Simulation summary

thallium tetrathiophosphate (Pnma, #62)
functional: r2SCAN0
theoretical minimum vertical gap between the valence and conduction bands: 3.83 eV
measured: band gap = 2.2 eV (from P K emission and absorption edges, error 0.3 eV, X-ray emission and absorption)

CuBaSeF (P4/nmm, #129), using the r²SCAN-relaxed structure
functional: HISS
theoretical minimum vertical gap between the valence and conduction bands: 2.95 eV
measured: band gap = 3.0 eV (P4/nmm, 298 K, bulk, undoped)

monoclinic cadmium metasilicate
functional: AM05
theoretical minimum vertical gap between the valence and conduction bands: 2.77 eV
measured: band gap = 5.1 eV (powder, 10 K, synchrotron UV-VUV luminescence excitation edge)

CeTl<sub>2</sub>P<sub>2</sub>S<sub>7</sub> (P2<sub>1</sub>/c, #14)
functional: r2SCAN
theoretical minimum vertical gap between the valence and conduction bands: 0.95 eV

BiTeI (P3m1), on the r2SCAN+rVV10 structure
functional: G0W0 from r2SCAN
theoretical minimum vertical gap between the valence and conduction bands: 1.89 eV
measured: BiTeI (P-3m1): band gap = 0.38 eV

K2AgVS4 (Fddd)
functional: LDA
theoretical minimum vertical gap between the valence and conduction bands: 1.33 eV

α-cesium antimony chloride (P321, #150)
functional: RPBE
theoretical minimum vertical gap between the valence and conduction bands: 2.82 eV
measured: Cs3Sb2Cl9 (orthorhombic beta phase, Pnma): optical gap = 2.98 eV (UV-vis diffuse reflectance)

Bi<sub>2</sub>PbS<sub>4</sub> (Pnma, #62)
functional: r2SCAN0
remark: it relaxed far from the starting structure
theoretical minimum vertical gap between the valence and conduction bands: 2.47 eV

gurimite (barium orthovanadate)
functional: PBEsol
theoretical minimum vertical gap between the valence and conduction bands: 3.93 eV
measured: band gap = 3.8 eV (powder, diffuse reflectance)

cubic CsPbCl3 (Pm-3m)
functional: RPBE
theoretical minimum vertical gap between the valence and conduction bands: 2.54 eV

spinel cadmium ferrite, geometry: r2SCAN+U
functional: G0W0 from HSE06
theoretical minimum vertical gap between the valence and conduction bands: 4.21 eV
measured: CdFe2O4 (alloy, Fd-3m): smallest direct gap = 2.1 eV (film, 130 nm, optical absorption)

Rb2In2(Te4O10)(TeO3)2 (P-1), on the r2SCAN structure
functional: CAM-B3LYP
theoretical minimum vertical gap between the valence and conduction bands: 7.42 eV